* Mg1 Te1 [P4_2/mmc]: r2SCAN+rVV10 formation enthalpy -0.79 eV atom⁻¹; vs experiment: Mg1 Te1 (phase not stated): formation enthalpy -50 kcal/mol (298 K)
* rocksalt CaO: HSE06 hybrid DFT computed smallest direct band-gap energy Eg,dir 5.73 eV; vs experiment: smallest direct gap 6.88 eV (NaCl type, single crystal, 2 K, direct gap at X point)
* Fe4 La3 Sn13 [Pm-3n], (110) facet: r2SCAN meta-GGA work function φ 3.96 eV
* P2 Sn1 Zn1 [P-42c]: r2SCAN meta-GGA magnetic moment per atom 0.00 Bohr magnetons per atom
* Co1 Ni8 [Cmcm]: r2SCAN meta-GGA magnetic moment per atom 0.85 Bohr magnetons per atom
* In7 Si1 [R-3m]: DFT (PBEsol) cell volume per atom 25.8 Å³ per atom
* Cu1 Ir1 O2 [P2/m]: r2SCAN meta-GGA (remark: the magnetic order is undecided) magnetic moment per atom 0.10 Bohr magnetons per atom
* Fe1 Li1 O4 Si1 [C222_1]: r2SCAN meta-GGA largest atomic magnetic moment 3.75 μ_B, Js 0.00 T, E(lowest non-FM order) − E(FM) -7 meV per magnetic atom
* Dy2ScGe2 [P4/mbm], compare: mixture: RPBE (remark: 4f moments left out) maximum local magnetic moment (RPBE) 0.00 μ_B
* Be1 Mg2 N6 Si3 [Cc]: r2SCAN meta-GGA compression modulus 205 GPa
* B4 C2 O12 Sb2 [P2_1/c]: r2SCAN+rVV10 cell volume per atom 11.7 Å³ per atom
* I1 Sb1 [C2/m], ISPIN = 1: r2SCAN+rVV10 computed smallest direct band-gap energy Eg,dir 1.17 eV
* Bi3 O4 [Fm-3m]: r2SCAN+rVV10 formation enthalpy -0.95 eV atom⁻¹
* Ag2RhHfO5 [P-1]: r2SCAN meta-GGA formation enthalpy -1.57 eV atom⁻¹
* Nb1 Se2 Ti3 [P4mm]: r2SCAN meta-GGA shear modulus 33 GPa, Young's modulus of elasticity 80 GPa
* Ti2O3 [I-42d]: r2SCAN+U cell volume per atom 11.2 Å³ per atom; vs experiment: Ti2O3 (R-3c): volume 10.53 Å³/atom (diffraction)
* Al1 O5 W1 [P-1]: r2SCAN+rVV10 cell volume per atom 10.5 Å³ per atom
* Mg7NiO8 [P4/mmm]: r2SCAN+U formation enthalpy -2.83 eV atom⁻¹
* post-aragonite CaCO3 [Pmmn], (111) surface: r2SCAN meta-GGA γ_surf 0.22 J m-2; vs experiment: CaCO3 (R-3c): surface energy 0.23 J/m² (single crystal, 298 K)
* Fe3 Li1 Ni3 P3 Si1 [P-6m2]: r2SCAN meta-GGA density 6.09 g/cm³, ΔE vs. competing phases 90 meV atom⁻¹, atomisation energy per atom 4.46 eV atom⁻¹, DOS at EF 0.38 per eV per atom
* CrFeGe [F-43m]: r2SCAN meta-GGA formation enthalpy 0.15 eV atom⁻¹
* O23 Pb8 Ti8 [Pm]: r2SCAN+U compression modulus 63 GPa
* Ga2 S5 Ti1 [P-1]: r2SCAN+rVV10 cell volume per atom 21.0 Å³ per atom
* As4 Ba1 Pd1 Ti2 [P-1]: r2SCAN meta-GGA formation enthalpy -0.94 eV atom⁻¹
* Fe2 Ni1 O4 [C2/m]: HSE06 hybrid DFT magnetic moment per atom 0.00 Bohr magnetons per atom; vs experiment: Fe2 Ni1 O4 (inverse spinel, Fd-3m): saturation moment per atom 0.329 μB (0 K)
* Ag3 K3 P2 [R-3m], (0001) facet: r2SCAN+rVV10 γ_surf 0.38 J m-2
* Co2PdZn2 [I4/mmm]: r2SCAN meta-GGA shear modulus 64 GPa, Young's modulus of elasticity 169 GPa
* C1 Cu1 Ge1 [P3]: r2SCAN meta-GGA cell volume per atom 15.3 Å³ per atom
* Ga1 N3 Sc2 [P3m1]: r2SCAN meta-GGA density 4.89 g/cm³, ΔE vs. competing phases 34 meV atom⁻¹, atomisation energy per atom 5.85 eV atom⁻¹, DOS at EF 0.07 per eV per atom
* In1 N1 Zr1 [P3m1]: r2SCAN meta-GGA density 7.29 g/cm³, atomisation energy per atom 5.57 eV atom⁻¹, DOS at EF 0.23 per eV per atom
* As2 Cl7 Cs1 [Pnma]: r2SCAN meta-GGA magnetic moment per atom 0.00 Bohr magnetons per atom
* LiLu(NO3)4 [P1]: HSE06 hybrid DFT cell volume per atom 16.5 Å³ per atom